Simulation summary

## MoCu2B4 in Immm, +1.5% uniaxial strain along [010]
r2SCAN meta-GGA results
longest Cu–neighbour distance in the first coordination sphere: 2.330 Å
mean ε_trans: -0.392 %

## zinc sulfide in P63mc, external pressure of 10 GPa
DFT (PBEsol) results
cell volume per atom: 17 Å3/atom
measured: ZnS (16-layer polytype, P63mc) at ambient pressure: volume 19.78 Å³/atom (diffraction)

## Rb2InAsBr6 in R-3
HSE06 hybrid DFT results
theoretical E_g: 1.1 eV

## Ga5N4Sb in R3m
HSE06 hybrid DFT results
theoretical E_g: 0.0 eV

## alpha-cristobalite germanium dioxide, under uniaxial strain of -1.6% in the [110] direction
GW (G0W0@PBEsol) results
theoretical direct gap E_g,dir: 5.999 eV
measured: unstrained GeO2 (rutile, P42/mnm): band gap 4.68 eV

## Cr2BiTe6 in P-31m
HSEsol results
maximum site-projected spin moment: 3.145 μ_B

## NiFe in Pm-3m
DFT-LDA results
remark: doubtful
average Fermi velocity: 2.370 10⁵ m/s

## In3Al3P4As2 in P3m1
PET-OMat-S (machine-learned potential) results
cell volume per atom: 24 Å3/atom

## SrPdTl in P-62m
PET-OMat-S (machine-learned potential) results
bulk elastic modulus: 46 GPa

## NbCoSi in P-62m
SevenNet-0 (machine-learned potential) results
remark: doubtful: it relaxed to a cell whose proportions differ from the given one's by over 8%
polycrystalline shear modulus in the Voigt-Reuss-Hill approximation: 33.23 GPa
Young's modulus (Voigt–Reuss–Hill average): 94.23 GPa
elastic constant C11: 251.7 GPa
elastic constant C12: 177.4 GPa
elastic constant C13: 181.6 GPa
elastic constant C33: 185.8 GPa

## RbMg4As3 in P4/mmm, at the lattice parameters of RbMg4Sb3
DFT-LDA results
theoretical E_g: 0.7 eV

## Cr3MnSe8 in R-3m
DFT-LDA results
net magnetic moment μ: 0.8 μB/atom

## AgAl3 in P63/mmc
HSE06 hybrid DFT results
ΔH_f: 0.2 eV per atom

## MgInH5 in Immm
r2SCAN meta-GGA results
median ħω of optical transitions: 6.086 eV

## Hf2N2Se in P63/mmc
vdW-DF3-opt1 results
ΔH_f: -1.9 eV per atom

## ZrFeOs2B2 in Cmmm, spin spiral with a rotation angle of 120°
DFT-LDA results
net magnetic moment μ: 0.0 μB/atom

## TiPt2Si6 in P-3m1
OFR2 results
electronic DOS in a window of about ±0.2 eV centered on the Fermi energy: 0.413 states/eV per atom

## In6BP2Sb5 in R3m
r2SCAN meta-GGA results
cell volume per atom: 31 Å3/atom

## Hf5TaVC3 in P3m1, external pressure of 3 GPa
r2SCAN meta-GGA results
volume change: -2.081 %

## RaSb2O6 in P-31m, +3% biaxial strain in the (0001) plane
PET-MAD-S 1.6 (machine-learned potential) results
strain-induced change in total energy: 19.88 meV per atom
average in-plane stress (σ_xx + σ_yy)/2 (tensile > 0): 6.424 GPa

## C3H3BrN2O3 in P21/m, +1% biaxial strain in the (100) plane
rVV10 results
cell volume per atom: 12 Å3/atom

## In2B3AsSb4 in R3m
DFT (PBEsol) results
ΔH_f: 0.4 eV per atom

## TiCo4Ni in F-43m
MACE-MPA-0 (machine-learned potential) results
cell volume per atom: 12 Å3/atom

## Mg2Cd4Se2S3Te in Cm
HSE06 hybrid DFT results
theoretical E_g: 1.8 eV

## FeCo4Pt in F-43m
DFT-LDA results
electronic DOS in a window of about ±0.2 eV centered on the Fermi energy: 1.416 states/eV per atom
spin polarisation in the vicinity of the Fermi level: -76.29 %
maximum site-projected spin moment: 2.725 μ_B

## Sc4Ir2Mg in R-3m
PET-OMAD-S (machine-learned potential) results
cell volume per atom: 19 Å3/atom

## Ti4CN3 in Cmmm, +1.6% axial strain along [010] at fixed cross-section
DFT (PBEsol) results
electronic DOS in a window of about ±0.2 eV centered on the Fermi energy: 0.368 states/eV per atom
strain-induced change in total energy: 4.109 meV per atom
uniaxial stress (+ tensile, − compressive): 8.883 GPa

## ordered Ge0.5Sn0.5OBr in P4mm
rev-vdW-DF2 results
electronic DOS in a window of about ±0.2 eV centered on the Fermi energy: 0.539 states/eV per atom

## Ag2CdSiS3Te in Cm
DFT (PBEsol) results
electron effective mass: 0.14 m_e

## CaSnSb2O8 in C2/m
DFT (PBEsol) results
remark: doubtful: it relaxed to a cell whose proportions differ from the given one's by over 8%
hole effective mass m_h* harmonically averaged over directions: 1.610 m_e
polycrystalline shear modulus in the Voigt-Reuss-Hill approximation: 77.10 GPa
Young's modulus (Voigt–Reuss–Hill average): 199.9 GPa
ν_H: 0.296
longitudinal acoustic velocity (polycrystalline average): 6.751 km s⁻¹

## Sc2W in I4/mmm
r2SCAN meta-GGA results
theoretical E_g: 0.0 eV

## BiSb5Te9 in P3m1
BEEF-vdW results
cell volume per atom: 35 Å3/atom